Simulation summary

Task: estimate the r²SCAN+rVV10 result for SrLaGa(010) surface (space group Cmcm, #63).
Answer: electron work function 2.56 eV

Q: What does our DFT code (PBE) give for the Pt3Sn/Ru/Pt(111) system at a strain of +1% and a temperature of 150 °C?
A: The energy of the most favorable exchange with the second layer is 0.54 eV, the E_ads(CO) is -1.24 eV and the ν_C–O (on-top CO) is 2054 cm⁻¹.

Q: What does r²SCAN+D4 give for YHO (space group Pnma)?
A: The net magnetization is 0.00 μB per atom.

Task: estimate the r2SCAN result for Sn2OSe (space group Pnma, #62).
Answer: ρ 5.92 g/cm^3, energy relative to the most stable decomposition products 84 meV per atom and cohesive energy of the solid 3.79 eV per atom

Q: What does r2SCAN give for Zr3Ru2CuSn3 (space group P-62m, #189)?
A: The computed energy gap is 0.00 eV.

Q: What does r²SCAN+rVV10 give for LaCdI (space group R-3m, #166)?
A: The formation energy per atom is -0.96 eV per atom.

Task: estimate the r2SCAN result for MgCuP (space group Pnma, #62).
Answer: formation energy per atom -0.51 eV per atom

Task: estimate the r2SCAN result for the (111) surface of YPd2Bi (space group Fm-3m).
Answer: electron work function 4.49 eV

Task: estimate the r²SCAN+rVV10 result for SbO(AsO4) (space group P2_12_12_1, #19).
Answer: atomic volume 14.0 Å^3/atom
Measurements on SbO(AsO4) (P212121) find a volume of 14.04 Å³/atom (diffraction).

Task: estimate the HSE06 result for K2LiP (space group P6_3/mmc, #194).
Answer: computed smallest direct band-gap energy Eg,dir 1.36 eV

Task: estimate the r2SCAN result for the (101) surface of LaPd2Al (space group Pnma).
Answer: surface energy per unit area 1.04 J m-2

Task: estimate the r2SCAN result for Cs3MgCl5 (space group I4/mcm, #140).
Answer: formation energy per atom -2.27 eV per atom

Task: estimate the VASP (PBEsol with hybrid band edges) result for a sample of GaSb grown at 475 °C (anion share 0.9) with 10^20.4 Zn and 10^15 O dopant atoms per cubic centimeter (remark: an upper limit).
Answer: log10 dopant solubility [cm^-3] 10.00

Task: estimate the r²SCAN+rVV10 result for the (110) surface of BaPdGe3 (space group I4mm).
Answer: surface energy per unit area 0.95 J m-2

Task: estimate the r²SCAN (on a learned potential's structures, which DFT didn't relax again where its forces were small, with any size correction from that potential's own relaxations) result for LaOF (space group F-43m, #216) (ion: Cu, by: interstitial, directions: 1).
Answer: Em(Cu_i) 2.06 eV

Task: estimate the r2SCAN result for Fe2CoNi (space group P4/mmm).
Answer: formation energy per atom -0.09 eV per atom

Task: estimate the PBEsol result for Li2CeP2 (space group P-3m1, #164).
Answer: energy to promote an f electron to empty band states (Hubbard-I limit) 0.7 eV

Task: estimate the r2SCAN result for KYS2(0001) surface (space group R-3m, #166) (another cut) (remark: may be polar).
Answer: surface energy per unit area 1.35 J m-2

Q: What does r²SCAN+rVV10 give for HgU2O7 (space group C2/m, #12)?
A: The formation energy per atom is -2.67 eV per atom.

Task: estimate the HSE06 result for KNaO (space group P4/nmm).
Answer: computed smallest direct band-gap energy Eg,dir 3.94 eV

Task: estimate the r2SCAN result for Ir5Ga4Sn2(001) surface (space group P4/mmm, #123).
Answer: surface energy per unit area 0.04 J m-2

Q: What does the study of adsorption in BEEF-vdW (on RPBE's structures) give for the (001) surface of ThRu2SiP (space group P4/mmm)?
A: The BEEF-vdW error estimate for E_ads(N) is 0.23 eV.

Q: What does PBEsol give for YOF (space group Fddd)?
A: The ρ is 5.27 g/cm^3.
In experiments on YOF (rhombohedral, R-3m), the density is 5.23 g/cm³ (powder, X-ray density, X-ray diffraction).

Q: What does HSE06, with the vacuum from r²SCAN+rVV10 give for sulvanite-type Cu3TaTe4(110) surface?
A: The ionization energy (HSE06) is 4.86 eV and the HSE06 electron affinity is 3.11 eV.

Q: What does r²SCAN+U give for Ba2CuFeO5 (space group Pmc2_1, #26)?
A: The ρ is 6.20 g/cm^3, the energy relative to the most stable decomposition products is 53 meV per atom and the DOS at the Fermi level is 0.15 per eV per atom.

Task: estimate the r2SCAN result for BaIrP (space group P4/nmm, #129).
Answer: net magnetization 0.00 μB per atom

Task: estimate the DFT code (PBEsol) result for HfO2: polar orthorhombic HfO2 with 1 O, 1 Si, 1 Y and 1 H added, and 2 Hf removed, in charge state −2, structure 45840f.
Answer: E − E_start 0.36 eV

Task: estimate the r2SCAN result for the (201) surface of La2Pt2In (space group P4/mbm).
Answer: electron work function 3.08 eV

Q: What does r2SCAN give for BaAg2S2 (space group P-3m1, #164)?
A: The ρ is 5.75 g/cm^3, the energy relative to the most stable decomposition products is 19 meV per atom and the cohesive energy of the solid is 3.79 eV per atom.

Task: estimate the DFT code (PBEsol) result for Si: the Si(001) surface with 1 C, 2 O and 3 H added, structure fbee50.
Answer: E − E_start -0.43 eV

Task: estimate the r2SCAN result for the (100) surface of Zn4P6ON12 (space group I-43m).
Answer: surface energy per unit area 2.19 J m-2

Task: estimate the r2SCAN result for V6C2N(0001) surface (space group P-31m, #162).
Answer: surface energy per unit area 3.44 J m-2